Computed values

V4CN3 in Pmm2 by MACE-MPA-0 (machine-learned potential) => volume per atom 9 Å^3/atom
BaNiCu2 in R3m by r²SCAN => volume per atom 21 Å^3/atom
YbRu₂P₂ in I4/mmm, No. 139 by PET-OMat-S (machine-learned potential) => volume per atom 15 Å^3/atom
CaVPt₂Sn in I-4m2, No. 119 by PET-OMat-S (machine-learned potential) => volume per atom 21 Å^3/atom
Na₂HfI₆ in R-3, No. 148 by r²SCAN+D3(BJ) => volume per atom 38 Å^3/atom
TiTaWGa in F-43m, No. 216 by PBEsol => volume per atom 16 Å^3/atom
ZrNi₂Al in P6₃/mmc, No. 194 by r²SCAN => volume per atom 14 Å^3/atom
Ba₃TiSn₂O₉ in P-3m1, No. 164 by PBEsol => volume per atom 13 Å^3/atom
ordered AgIn₀.₅Al₀.₅SSe in P1, No. 1 by PBEsol => volume per atom 24 Å^3/atom
BaMn₂Sb₂O in P4/mmm, No. 123 by PBEsol => volume per atom 21 Å^3/atom
FeCo₃Mn₄ in Im-3m, No. 229 by HSE06 (remark: doubtful) => volume per atom 14 Å^3/atom
HfSnO₄ in Cmmm, No. 65 by PET-MAD-S 1.6+D3(BJ) (machine-learned potential) => volume per atom 12 Å^3/atom
ordered BeZn₀.₅Hg₀.₅S₂ in P-42m, No. 111, (001)-plane biaxial strain: +1% by PET-OMAD-S (machine-learned potential) => volume per atom 18 Å^3/atom
YRhIn2 in Cmcm by PBEsol => volume per atom 21 Å^3/atom
Pb2STe in I-42d by HSE06 => volume per atom 42 Å^3/atom
SrNaN in I4mm, No. 107 by LDA => volume per atom 16 Å^3/atom
BeZnSe₂ in Pna2₁, No. 33, under 1.5 GPa by MACE-MPA-0 (machine-learned potential) => volume per atom 20 Å^3/atom
TaSi₃C₄ in R3m, No. 160 by OFR2 => volume per atom 11 Å^3/atom
rutile-type RuO₂ by LDA => volume per atom 10 Å^3/atom [measured: volume = 10.46 Å³/atom (diffraction)]
InGa₂N₃ in P3m1, No. 156, (0001)-plane biaxial strain: -1.2% by SevenNet-l3i5 (machine-learned potential) => volume per atom 13 Å^3/atom
B₂NP in P3m1, No. 156, (10-10)-plane biaxial strain: +1% by r²SCAN => volume per atom 9 Å^3/atom
ZrTiPdPtSi₂ in I2₁2₁2₁, No. 24 by r²SCAN => volume per atom 18 Å^3/atom
LaYNb₂O₈ in I-4, No. 82 by r²SCAN+D3(BJ)-ATM => volume per atom 13 Å^3/atom
NbO in Pm-3m, -0.5% uniaxial strain along [111] by LDA => volume per atom 12 Å^3/atom [measured: unstrained NbO (Pm-3m): volume = 12.44 Å³/atom (diffraction)]